Compound, Symmetry, Case, Method, Remark, Result, measured
Cd2TaN3, No. 12, -, HSE06, -, calculated lowest direct band-gap energy E_dir 2.226 eV, -
CrNiCo4Al2, No. 166, -, r2SCAN, -, magnetic moment 0.76 μB/atom, -
CaV2O6, No. 12, -0.5% uniaxial strain along [010], revTPSS, -, calculated bandgap energy 2.92 eV, -
Bi2Te3, P-3m1, -1% biaxial strain in the (0001) plane, HSE06+D3, -, volume 35.1 Å3/atom, unstrained Bi2Te3 (R-3m): volume = 33.95 Å³/atom (diffraction)
EuNiSi3, No. 107, -, PBEsol, -, maximum site-projected spin moment 6.417 μ_B, -
Nb3VSi2Sn2, No. 187, -, PBEsol, -, lowest zone-center optical phonon frequency (negative if imaginary) 54.90 cm^-1, -
Ru3CoNiAl5, P4mm, at 4 GPa, TM, -, mean density of states in a window of roughly ±0.2 eV centred on EF 0.535 states/eV per atom, -
GaIn2N3, No. 44, -, r2SCAN, -, effective mass of electrons 0.05 m_0, -
MnCo3Al2Ga2, No. 123, P4/mmm order with 8% unlike pairs, MACE-MPA-0 (machine-learned potential), -, enthalpy of formation -0.39 eV per atom, -
Mg2RhAu3Zn10, Cm, -, r2SCAN, -, density ρ 9.249 g/cm3; mean distance to the closest neighbouring atom 2.626 Å; lattice constant a 10.37 Å; unit cell dimension b 8.512 Å; c lattice constant 5.918 Å; cell angle beta (conventional cell) 106.4 deg, -
monoclinic benzene (C6H6), -, at 0.5 GPa, mBEEF, doubtful, hole eff. mass (directional harmonic avg.) 2.710 m_0, -
ordered Hf0.25Zr0.75O2, No. 115, -, PBEsol, -, volume 11.0 Å3/atom, -
Ag5Au2, No. 12, "+2% biaxial strain in the (100) plane, other dimensions held", PET-OMAD-S (machine-learned potential), -, strain energy Es 10.61 meV per atom; average in-plane stress (σxx + σyy)/2 (tensile > 0) 4.889 GPa, -
C8H12, No. 15, at 2 GPa, rVV10, doubtful: two programs disagree under rVV10, effective mass of electrons 1.32 m_0, -
Ti4NiRh, P4/mmm, -3% biaxial strain in the (001) plane, HSE06, "doubtful: the average over energy may be far from the value at the Fermi level itself, and can even change the other way", mean density of states in a window of roughly ±0.2 eV centred on EF 0.452 states/eV per atom, -
Ag7Ni3, No. 12, -, EAM (force field), -, GH 30.68 GPa; VRH Young's modulus 84.25 GPa; VRH Poisson's ratio 0.373; longitudinal sound velocity vl (polycrystalline) 3.902 km/s; isotropic aggregate VS 1.756 km/s; Debye temperature from elastic constants 236.3 K, -